First-principles data

Compound; Symmetry; System; observed; Theory; Remark; Result
cubic DyOF; #216; -; -; TASK; 4f levels left out; computed excess of the least direct gap over the band gap in TASK 0.05 eV
orthorhombic BaScHfAsSe3; #62; -; -; r²SCAN; -; bulk modulus 63 GPa
monoclinic Ba2LaReO6; #12; -; -; r²SCAN; -; "density 7.27 g/cm³; energy above competing phases 29 meV/atom; cohesive energy 6.08 eV/atom"
rhombohedral Ti2Bi2N; #166; -; -; r2SCAN+rVV10; -; "density 8.95 g/cm³; energy above competing phases 68 meV/atom; cohesive energy 4.81 eV/atom; states at Fermi level 0.50 per eV per atom"
rhombohedral Pb8Zr6TaMoO24; #146; -; -; r²SCAN; -; "density 8.35 g/cm³; cohesive energy 5.98 eV/atom"
LiMgPdSn-type MnCoNiGa; -; -; saturation moment per atom 1.117 μB (5 K, SQUID magnetometry); r²SCAN; -; net moment 1.26 μB per atom
trigonal YAl2Ge2; #164; -; -; r²SCAN; -; net moment 0.00 μB per atom
orthorhombic GaTi2VO8; #64; against: water; -; G0W0 from r2SCAN; -; computed band gap by G0W0 2.53 eV
hexagonal ZrNi6In2Ga4; #191; -; -; HSE; -; computed band gap 0.00 eV
monoclinic HgIr2Se4; #11; -; -; r²SCAN; -; volume 25.1 Å³ per atom
monoclinic SbSe2; #12; -; -; r2SCAN+D4; -; energy of formation -0.24 eV per atom
B2 IrAl(211) slab; -; -; -; r²SCAN; -; work function 4.87 eV
rhombohedral BiSc3(BO3)4; #146; -; -; r²SCAN; -; volume 11.0 Å³ per atom
tetragonal ordered BaMg0.5Zn0.5AsF; #115; -; -; r²SCAN; -; bulk modulus 52 GPa
tetragonal CsZr2N3; #139; -; -; HSE; -; volume 16.3 Å³ per atom
tetragonal La2HfN2S2; #142; face: (0 0 1); -; r²SCAN; -; "mean surface energy of the equilibrium shape 0.60 J/m²; share of the equilibrium shape on its main form of face 60 %; flatness of the equilibrium shape 2.76; elongation of the equilibrium shape 1; sphericity of the equilibrium shape 0.74; formation energy of a 5 nm particle -2.087 eV per atom"
tetragonal CmSiO4; #141; -; -; r²SCAN; -; bulk modulus 144 GPa
orthorhombic Ir3CdSn4; #31; -; -; DFT-LDA; -; bulk modulus 135 GPa
tetragonal MnScN; #123; -; -; r²SCAN; -; "density 5.05 g/cm³; energy above competing phases 47 meV/atom; cohesive energy 5.42 eV/atom; states at Fermi level 0.35 per eV per atom"
cubic RuC; #216; -; -; HSE; -; "computed least direct gap 1.75 eV; computed band gap with spin-orbit coupling 1.24 eV"
orthorhombic Th7Co4Ge2Si7; #65; -; -; r²SCAN; -; bulk modulus 104 GPa
hexagonal KZr2O2N; #194; NM calculation; -; r²SCAN; -; "shear modulus 81.2 GPa; Young's modulus 202 GPa"
cubic LiSr4B3N6; #229; -; -; HSE; -; computed band gap 3.21 eV
orthorhombic ScCo2RuB2(010) slab; #65; -; -; RPBE; on the ScRu side of (010), next to Ru and Sc; "barrier to splitting gaseous N2 in RPBE 0.65 eV; barrier to splitting adsorbed N2 in RPBE 1.84 eV; transition-state energy for splitting N2 in RPBE 0.65 eV; energy of N2's fragments side by side in RPBE -0.33 eV"
orthorhombic Ga2AlN3; #44; -; -; r2SCAN+rVV10; -; volume 11.0 Å³ per atom
monoclinic TiVGeSi3; #5; -; -; GGA-PBEsol; -; volume 13.5 Å³ per atom
orthorhombic Ca2Pd3O5; #65; -; -; r²SCAN; -; net moment 0.00 μB per atom
trigonal Nb3C2S2; #164; -; -; r²SCAN; -; volume 14.8 Å³ per atom
Ti4C3N; Pm-3m; -; -; GGA-PBEsol; -; energy of formation -1.19 eV per atom
trigonal CuS; #164; -; -; r²SCAN; -; net moment 0.00 μB per atom
rhombohedral ordered K1.5Na0.5Ge2O3; #146; -; -; r²SCAN; -; computed least direct gap 1.98 eV
cubic Gd2Ni2O7; #227; -; -; r²SCAN; -; "density 7.43 g/cm³; energy above competing phases 54 meV/atom; cohesive energy 5.57 eV/atom"